Calculated properties

[PBEsol] Pb3SSe2 (P-3m1), -1.5% biaxial strain in the (0001) plane: min. optical phonon freq. at Γ (imag. as negative) = 36.67 cm⁻¹
[r²SCAN] Y₄AsP₂Se (P2/m): formation energy = -1.99 eV atom⁻¹
[LDA] Ag2ZrCl6 (R-3) (remark: doubtful: it includes the strain energy of another functional's geometry): formation energy = -1.34 eV atom⁻¹
[r²SCAN] Ag₃HgSe₂ (R32): V/N = 22.6 Å3/atom
[r2SCAN+D4] Xe (P63/mmc): V/N = 62.1 Å3/atom
[r2SCANh] Ag2ZnSiS4 (I-4), -3% biaxial strain in the (001) plane: computed minimum direct band gap = 2.947 eV [experiment: unstrained Ag2ZnSiS4 (Pc): optical gap = 3.28 eV (at an unstated temperature, by diffuse reflectance spectroscopy)]
[PBEsol] YbNiIn5 (P4/mmm): mass per unit volume = 8.852 g/cc, average nearest-neighbor distance = 2.832 Å, unit cell dimension a = 4.534 Å, c lattice constant = 7.354 Å, average distance from the Ni site to its 8 nearest neighbors = 2.695 Å
[PBEsol] Lu₂Ru₂O₇ (Fd3̄m) (remark: doubtful): V/N = 11.3 Å3/atom
[HSE06+D3(BJ)] C₆Cl₂P₂S₄ (P2₁/c): computed minimum direct band gap = 1.017 eV, hole effective mass m_h* harmonically averaged over directions = 1.980 mₑ
[TM] NbRu₅Al₄ (P4/mmm): computed E_g = 0.00 eV
[PBEsol] InBP₂ (P4̄m2): formation energy = 0.05 eV atom⁻¹
[HSE06] MgAl₂O₄ spinel, uniaxial strain ε = -0.75% along [111]: reflectance R at λ = 589 nm = 5.798 %, n at 589 nm = 1.634, optical extinction coefficient at a wavelength of 589 nm = 0.000, n at 193 nm = 1.784, optical extinction coefficient at a wavelength of 193 nm = 0.000 [experiment: unstrained MgAl2O4 (cubic spinel, Fd-3m): refractive index = 1.72 (ceramic)]